Crystal, Space group, System, measured, Theory, Remark, Result
ordered Ta0.5Nb0.5Ga3, P4/mmm, "under biaxial strain of +3% in the (001) plane, other dimensions fixed", -, DFT-r2SCAN, -, ⟨dNN⟩ 2.760 Å; shortest Ta–neighbor distance in the first coordination shell 2.760 Å; first-shell Ta bond distance (max.) 2.915 Å
Mg6S4TeSe, R3, -, -, DFT-PBEsol, -, crystallographic density Dx 2.700 g cm⁻³; ⟨dNN⟩ 2.481 Å; a-axis lattice constant 7.178 Å; lattice parameter c 19.87 Å; ⟨d⟩ from the Mg site to its 4 NNs 2.527 Å
YGa5, P6/mmm, -, -, MACE-MPA-0 (machine-learned potential), -, min. optical phonon freq. at Γ (imag. as negative) -59.11 cm⁻¹
InGaAsSb, Pmm2, -, -, PET-OMAD-S (machine-learned potential), -, average volume per atom 28 Å^3/atom
MoSiC2, P3m1, "under biaxial strain of +3% in the (10-10) plane, other dimensions fixed", -, PET-MAD-S 1.6 (machine-learned potential), without LO-TO splitting, highest Γ-point phonon frequency 734 cm⁻¹
W2MoS3Se3, -, "nanosheet, uniaxially strained in-plane by +1.2%, normal to a shortest lattice vector", -, Stillinger-Weber (force field), -, "total energy per atom referenced to zero strain 1.575 meV per atom; in-plane uniaxial stress (+ tensile, − compressive) 1.370 N/m"
TiSiO4, F-43m, -, -, DFT-PBE, -, min. optical phonon freq. at Γ (imag. as negative) 35.13 cm⁻¹
CdTl2SnSb4, Cm, -, -, DFT-PBEsol, -, ⟨d⟩ from the Tl site to its 4 NNs 2.867 Å
Fe5Co2Ni3, P4/mmm, +3.38% shear strain between [001] and [110], -, DFT (LDA), -, density of states N(E) averaged over approximately EF ± 0.2 eV 1.273 states/eV per atom; spin polarization near EF 16.02 %; maximum spin magnetic moment on a single atom 2.435 μ_B
Mg4SnGeSi2O12, P1, -1% isotropic strain within the (100) plane, -, DFT-PBEsol, -, CBM effective mass 0.46 mₑ
NbMoCr2N2, P4mm, -, -, DFT-PBE, -, orientationally averaged unscreened plasma frequency 4.643 eV; in-plane Drude plasma frequency 5.457 eV; free-carrier plasma energy in the c direction 2.261 eV; ρ0λ averaged over transport directions 12.39 10⁻¹⁶ Ω m²; product of resistivity and electron mean free path in the ab plane 9.275 10⁻¹⁶ Ω m²; c-axis resistivity–mean free path product 37.74 10⁻¹⁶ Ω m²
GeBiSb3S7, P3m1, -, -, DFT (LDA), -, average volume per atom 22 Å^3/atom
CdHg2S3, Cm, -, -, PET-MAD-S 1.6+D3(BJ) (machine-learned potential), -, average volume per atom 25 Å^3/atom
BN, Fmm2, "under biaxial strain of +2.4% in the (010) plane, other dimensions fixed", "BN (hexagonal (h-BN), P63/mmc): smallest direct gap = 6.4 eV (film, 300 K, photocurrent spectroscopy)", HSE06@PBE, -, calculated minimum direct band gap 5.759 eV
Y2HfTiO7, Cm, -, -, DFT-PBE, -, average volume per atom 13 Å^3/atom
AuAlS3, Cc, -, -, PET-MAD-S 1.6 (machine-learned potential), -, bulk modulus B0 41 GPa
CuCr2S2Te2, Cm, -0.75% isotropic strain within the (100) plane, -, MACE-MPA-0 (machine-learned potential), -, total energy per atom referenced to zero strain 0.719 meV per atom; mean in-plane stress σ∥ (positive = tensile) -0.742 GPa
W2Mo, P-3m1, +3% biaxial strain in the (0001) plane, -, DFT-PBE, -, calculated band gap 0.0 eV
VTaHfC3, P3m1, -, -, PET-OMat-S (machine-learned potential), -, C44 205.7 GPa; VRH Poisson's ratio 0.219; longitudinal sound velocity vl (polycrystalline) 6.721 km/s; polycrystalline shear wave velocity 4.030 km/s; ΘD (elastic) 598.9 K
InAlSb2, R3m, -, -, PET-OMat-S (machine-learned potential), -, enthalpy of formation -0.1 eV per atom
NbZr5N6, C2/m, -, -, PET-MAD-S 1.6 (machine-learned potential), -, min. optical phonon freq. at Γ (imag. as negative) 87.36 cm⁻¹
ordered In0.5Ga0.5S, P-6m2, -, -, PBE+D3(BJ), without LO-TO splitting, highest Γ-point phonon frequency 332 cm⁻¹
SrCaCu2Sb2, P-3m1, under uniaxial strain of -1% in the [0001] direction, -, DFT-PBE, -, total energy per atom referenced to zero strain 0.438 meV per atom; uniaxial stress (tension positive) -0.530 GPa
ordered Hg0.5Zn0.5Te, P3m1, -, -, DFT-PBEsol, -, enthalpy of formation -0.3 eV per atom
SrTl, Pm-3m, cell parameters taken from SrCd, -, DFT-PBE, -, density of states N(E) averaged over approximately EF ± 0.2 eV 0.596 states/eV per atom; average vF 7.559 10⁵ m/s; orientationally averaged unscreened plasma frequency 5.432 eV; ρ0λ averaged over transport directions 13.82 10⁻¹⁶ Ω m²
15R-ZnS, -, external pressure of 9 GPa, -, DFT-PBEsol, -, (V − V0)/V0 -8.874 %
AuCuAl4, I422, under uniaxial strain of -1% in the [001] direction, -, DFT-PBEsol, -, average Poisson strain 0.238 %
CsGaRe2O6, P4/mmm, shear strain of +3.38% between the [100] and [001] directions, -, DFT-PBEsol, "doubtful: the run may have ended in a false, metastable or unconverged electronic or spin state", net magnetization 0.0 μB/atom
W3CrO12, Cm, external pressure of 5 GPa, -, DFT-r2SCAN, -, a-axis lattice constant 10.50 Å; length of lattice vector b 10.54 Å; lattice parameter c 3.845 Å; crystallographic density Dx 6.207 g cm⁻³; ⟨dNN⟩ 1.755 Å; ⟨d⟩ from the Cr site to its 6 NNs 1.863 Å
Sr2ZrSnO6, P4/mmm, -, -, SevenNet-l3i5 (machine-learned potential), -, Voigt–Reuss–Hill shear modulus 86.01 GPa; modulus of elasticity (Hill average) 216.7 GPa; C11 262.3 GPa; C12 117.2 GPa; C13 75.57 GPa; C33 291.6 GPa
Ge11Sn, P3m1, -, -, GFN1-xTB (tight binding), -, min. optical phonon freq. at Γ (imag. as negative) 27.34 cm⁻¹
La7Ni3, P63mc, -, -, AM05, -, density of states N(E) averaged over approximately EF ± 0.4 eV 1.153 states/eV per atom